Q: What does r²SCAN give for ordered In0.8Al0.2P0.6As0.4 [I-4m2]?
A: The atomic volume is 25.6 Å³/atom.

Q: What does PET-MAD-S 1.6 (machine-learned potential) give for Cd2Mg6S5Te3 [P3m1]?
A: The atomic volume is 27.0 Å³/atom.

Task: estimate the HSE06+D3(BJ) result for C22H14N2 [P2_1/c] (at 4.5 GPa).
Answer: atomic volume 7.7 Å³/atom
Measurements on C22H14N2 (P21/c) at ambient pressure find a volume of 9.59 Å³/atom (293 K, diffraction).

Task: estimate the PET-OMat-S+D3(BJ) (machine-learned potential) result for C8H12O4 [P-1].
Answer: atomic volume 7.9 Å³/atom
When it is measured, the volume is 8.54 Å³/atom (298 K, diffraction).

Task: estimate the GGA-PBEsol result for AgCo6Ni [P4/mmm] (at 9 GPa).
Answer: atomic volume 10.8 Å³/atom

Q: What does GGA-PBEsol give for Co3Cu2AgIn2 [R3m]?
A: The atomic volume is 13.6 Å³/atom.

Task: estimate the MACE-MPA-0 (machine-learned potential) result for spinel CoFe2O4 [Fd-3m].
Answer: atomic volume 11.4 Å³/atom

Task: estimate the DFT-LDA result for GaAlBi2ScN5 [Cm].
Answer: atomic volume 14.4 Å³/atom

Q: What does MACE-MPA-0 (machine-learned potential) give for hexagonal lithium iodate?
A: The atomic volume is 13.9 Å³/atom.
In the lab, LiIO3 (P63) shows a volume of 13.44 Å³/atom (diffraction).

Task: estimate the PET-OMat-S (machine-learned potential) result for Ge7C [Pmm2] (+1% biaxial strain in the (010) plane).
Answer: atomic volume 20.8 Å³/atom

Task: estimate the MACE-MPA-0+D3(BJ) (machine-learned potential) result for HfLaNO2 [Pmma] (at 2.5 GPa).
Answer: atomic volume 13.7 Å³/atom

Q: What does optB86b-vdW give for MnRh2In [P4/mmm]?
A: The atomic volume is 15.1 Å³/atom.

Task: estimate the GGA-PBEsol result for Zn2CuMgSe4 [I-42m] (-1% uniaxial strain along [100]).
Answer: atomic volume 22.6 Å³/atom

Task: estimate the SCAN+rVV10 result for AuP3O8 [C2/m].
Answer: atomic volume 12.4 Å³/atom

Task: estimate the r²SCAN+D3(BJ) result for C4H6AuF6N2P [Pa-3] (-2% uniaxial strain along [110]).
Answer: atomic volume 11.2 Å³/atom
As measured, unstrained C4H6AuF6N2P (Pa-3) has a volume of 11.80 Å³/atom (90 K, diffraction).

Q: What does PET-OMAD-S (machine-learned potential) give for NbMoAs3 [C2/m] (-1.6% biaxial strain in the (100) plane)?
A: The atomic volume is 17.4 Å³/atom.

Task: estimate the r²SCAN+D3(BJ) result for osmium tetraoxide [I-42m] (at 1 GPa).
Answer: atomic volume 14.5 Å³/atom
In the lab, OsO4 (C2) at ambient pressure shows a volume of 16.43 Å³/atom (diffraction).

Q: What does rVV10 give for ordered TiS1.5Te0.5 [P3m1] (at 2 GPa)?
A: The atomic volume is 20.6 Å³/atom.

Q: What does MACE-MPA-0 (machine-learned potential) give for Ga4Ir2Mn [R-3m]?
A: The atomic volume is 15.4 Å³/atom.

Q: What does SevenNet-l3i5 (machine-learned potential) give for W2V6Ti3Ta [R-3m] (R-3m order with 50% unlike pairs)?
A: The atomic volume is 15.6 Å³/atom.

Q: What does SOGGA give for Zn2Hg4S3Te3 [P3m1]?
A: The atomic volume is 27.3 Å³/atom.

Task: estimate the r²SCAN result for V3Nb7 [C2/m].
Answer: atomic volume 16.7 Å³/atom

Q: What does MACE-MPA-0 (machine-learned potential) give for CdAuCaGe2 [I-4m2]?
A: The atomic volume is 21.7 Å³/atom.

Q: What does r²SCAN give for Sn4AlTl3 [Cmmm]?
A: The atomic volume is 27.6 Å³/atom.